First-principles data

| Crystal | Space group | Case | Functional | Remark | Result | observed |
|---|---|---|---|---|---|---|
| RuNiPt2 | P4/mmm | cell parameters taken from RuNiCu2 | DFT-LDA | - | magnetization M 0.00 μ_B/atom | - |
| rubidium triiodide | I4/mmm | - | DFT-LDA | doubtful: it relaxed to a cell whose proportions differ from the given one's by over 8% | density of states within about 0.2 eV of the Fermi energy 0.809 states/eV per atom | - |
| dhcp palladium | - | - | WC | - | density of states within about 0.2 eV of the Fermi energy 2.193 states/eV per atom; average v_F 2.314 10⁵ m/s; G_Hill 43.92 GPa; Young's modulus E in the Hill approximation 123.2 GPa; c11 274.6 GPa; c12 204.3 GPa | Pd (Fm-3m): shear modulus 43 GPa (polycrystal, 298 K, coarse-grained, ultrasonic), Young's modulus 121 GPa (isotropic mean value) |
| Sr4Bi2PN | Amm2 | - | r2SCAN+SOC | - | theoretical VBM–CBM gap 0.00 eV | - |
| VNbCSi | R3m | - | MACE-MPA-0 (machine-learned potential) | - | softest optical mode frequency at q = 0 (negative if unstable) 133.6 cm-1 | - |
| Al5InN6 | P-3m1 | shear strain of +3.6% between the [1-100] and [0001] directions | DFT-LDA | - | average nearest-neighbor distance ⟨d_NN⟩ 2.024 Å; smallest first-neighbour distance of nitrogen 1.992 Å; maximum distance from N to its first-shell neighbors 2.283 Å | - |
| ordered GaP0.625As0.375 | Pm | +1.5% biaxial strain parallel to (100), zero out-of-plane strain | DFT (PBE) | - | theoretical direct band gap 0.728 eV | - |
| WTa5Cr2N8 | C2/m | FM spin arrangement | DFT (PBEsol) | - | volume per atom 9.9 A^3/atom | - |
| Ni3Si | Pm-3m | - | PET-OMat-S (machine-learned potential) | - | polycrystalline P-wave velocity 6.771 km s⁻¹; v_t (polycrystal) 3.740 km s⁻¹; Debye temperature derived from elastic moduli 562.7 K | - |
| high-temperature tetragonal niobium oxyphosphate | - | - | DFT (PBEsol) | - | volume per atom 12.0 A^3/atom | NbPO5 (P4/n): volume 11.97 Å³/atom (diffraction) |
| La2AgInSb4 | P-4m2 | under 1.5 GPa | r2SCAN meta-GGA | - | theoretical VBM–CBM gap 0.00 eV | - |
| beta-mercury sulfide | F-43m | - | r2SCAN meta-GGA | - | polycrystalline P-wave velocity 3.262 km s⁻¹; v_t (polycrystal) 1.403 km s⁻¹; Debye temperature derived from elastic moduli 159.0 K | HgS (cinnabar, P3121): longitudinal speed of sound 2.4 km/s, transverse speed of sound 1.27 km/s; HgS (phase not stated): Debye temperature 152 K (calorimetric, extrapolated to 0 K) |
| zinc-blende ZnS | - | - | DFT (PBEsol) | - | ΔE_f -0.82 eV/atom | formation enthalpy -206 kJ/mol (zincblende, 298.15 K) |
| NaAuAs | P63/mmc | - | PET-MAD-S 1.6 (machine-learned potential) | - | G_Hill 13.33 GPa; Young's modulus E in the Hill approximation 36.26 GPa; c11 116.8 GPa; c12 89.03 GPa; c13 14.14 GPa; c33 34.13 GPa | - |
| cobalt digermanide | Cmce | [010] axis strained uniaxially by +1% | DFT (PBEsol) | - | lattice parameter a 10.73 Å; unit-cell parameter b 5.653 Å; c-axis length 5.587 Å; ρ 8.002 g/cm^3; average nearest-neighbor distance ⟨d_NN⟩ 2.446 Å; smallest first-neighbour distance of cobalt 2.440 Å | unstrained CoGe2 (face-centered orthorhombic): density 7.5 g/cm³ |
| HfNiSi2 | Pmn21 | +2.25% biaxial strain in the (001) plane | PET-OMat-S (machine-learned potential) | - | volume per atom 14.5 A^3/atom | - |
| Pb2Bi2Se5 | P-3m1 | - | r2SCAN+rVV10 | - | theoretical VBM–CBM gap 0.63 eV | - |
| gold dioxide | Fm-3m | - | DFT (PBEsol) | - | volume per atom 11.2 A^3/atom | - |
| YSc2InN4 | I-4m2 | - | PET-OMat-S (machine-learned potential) | - | softest optical mode frequency at q = 0 (negative if unstable) 115.2 cm-1 | - |
| Sn4Ge5C | R3m | - | PET-MAD-S 1.6 (machine-learned potential) | - | softest optical mode frequency at q = 0 (negative if unstable) 29.11 cm-1 | - |
| ordered Hf0.5Ti0.5B | P2_1/m | - | PET-OMat-S (machine-learned potential) | without LO-TO splitting | maximum zone-center phonon frequency (no LO-TO splitting) 709 cm-1 | - |
| ScInO3 | R3c | cell parameters taken from ScBiO3 | HSE03 | - | theoretical direct band gap 3.130 eV | - |
| ordered Cd0.25Mg0.75O | Cm | - | SevenNet-0 (machine-learned potential) | - | softest optical mode frequency at q = 0 (negative if unstable) 90.94 cm-1 | - |
| KSrNiO3 | Cmce | - | r2SCAN meta-GGA | - | largest single-site spin moment (m_max) 1.770 Bohr magnetons | - |